DFT results

crystal & symmetry & case & functional & result \\
\hline
Bi2Mg10Te7(6 2 -1) surface & No. 5 & - & r2SCAN+rVV10 & surface energy 0.49 J m-2 \\
TiTaFe4Ge2 & No. 123 & double counting: fixed, bands: pbesol, kelvin: 600 & PBEsol+DMFT at 600 K with a fixed double counting & percentage of magnetic-ion-derived states at the poorer edge of the DMFT gap Eg, reported as 0 if Eg is zero or set by a wide band 0.00 % \\
NiSi2O5 & No. 60 & - & r2SCAN+U & ΔHf -2.58 eV atom⁻¹ \\
In2WO3 & No. 2 & - & HSE06 hybrid DFT & mass per unit volume 7.84 g/cm^3 \\
V2FeC2 & No. 139 & - & r2SCAN meta-GGA & average volume per atom 9.9 A^3/atom \\
Mg6Sb3P & No. 206 & - & r2SCAN+rVV10 & shear modulus G 23 GPa; E-modulus 60 GPa \\
FeSe & No. 129 & - & a Pourbaix diagram (r2SCAN, with tabulated energies of ions and oxides) & highest atomic fraction in aqueous or gaseous species (excluding O and H atoms) at pH 0 over the potential range −0.2 to 0.2 V 100 %; volume of O-bearing solid corrosion products normalised to the parent volume where the parent is least stable in the −0.2 to 0.2 V window at pH 0 0.00; highest energy above the Pourbaix hull at pH 0 for potentials from −0.2 to 0.2 V 0.47 eV atom⁻¹ \\
Mn2Co4Si & R-3m & (10-11) surface & r2SCAN meta-GGA & surface energy 2.07 J m-2 \\